Computed values

Crystal & Space group & Case & Method & Result & observed \\
\hline
Pd2InO4 (palladium indium oxide) & #88 & (211) surface & r2SCAN+rVV10 & E_surf 1.75 J/m2 & - \\
Tm2Sn2O7 (thulium tin oxide) & #227 & - & r²SCAN & ρ 8.36 g/cm^3; signed distance to the hull of all other phases (positive above) -32 meV atom⁻¹ & - \\
α-TiPd(110) surface & - & - & r²SCAN & E_surf 1.89 J/m2 & - \\
Ba3Ca2Si2N6 & #15 & - & HSE & computed direct gap E_g^dir 2.81 eV & - \\
pyrochlore Y2Ti2O7 & - & - & r²SCAN & shear modulus μ 111 GPa; E 281 GPa & - \\
alpha-Zr2N2S(0001) surface & - & - & r²SCAN & E_surf 1.14 J/m2 & - \\
As4S5 & P21/m & (11-2) surface & r2SCAN+rVV10 & E_surf 0.18 J/m2 & - \\
La2IrB10 (lanthanum iridium boride) & #55 & - & r²SCAN & total magnetic moment per atom 0.00 μB per atom & - \\
Pd3S (palladium sulfide) & #63 & - & r²SCAN & ρ 9.24 g/cm^3; signed distance to the hull of all other phases (positive above) -5 meV atom⁻¹; cohesive energy E_c 4.08 eV atom⁻¹; density of states at the Fermi level 0.25 per eV per atom & Pd3S (Ama2): density 9.57 g/cm³ (single crystal, calculated from measured cell, X-ray) \\
Mn2CoB2 (manganese cobalt boride) & #127 & - & r²SCAN & bulk modulus 221 GPa & - \\
V3BO6 & #62 & - & r2SCAN+U & V/N 9.7 Å³/atom & - \\
Y2TeS & #160 & - & r²SCAN & formation energy from the elements -1.93 eV atom⁻¹ & - \\
NaCaYCdF8 & #119 & - & r²SCAN & formation energy from the elements -3.68 eV atom⁻¹ & - \\
CuSCN & P63mc & - & HSE & computed direct gap E_g^dir 3.64 eV & CuSCN (rhombohedral beta-CuSCN, R3m): smallest direct gap 3.84 eV (film, UV-vis absorption) \\
Ga2AlAsS3(001) surface & #8 & - & r2SCAN+rVV10 & E_surf 0.72 J/m2 & - \\
Ca5Si3F & I4/mcm & - & r²SCAN & ρ 2.36 g/cm^3; signed distance to the hull of all other phases (positive above) 6 meV atom⁻¹; cohesive energy E_c 3.99 eV atom⁻¹; density of states at the Fermi level 0.34 per eV per atom & - \\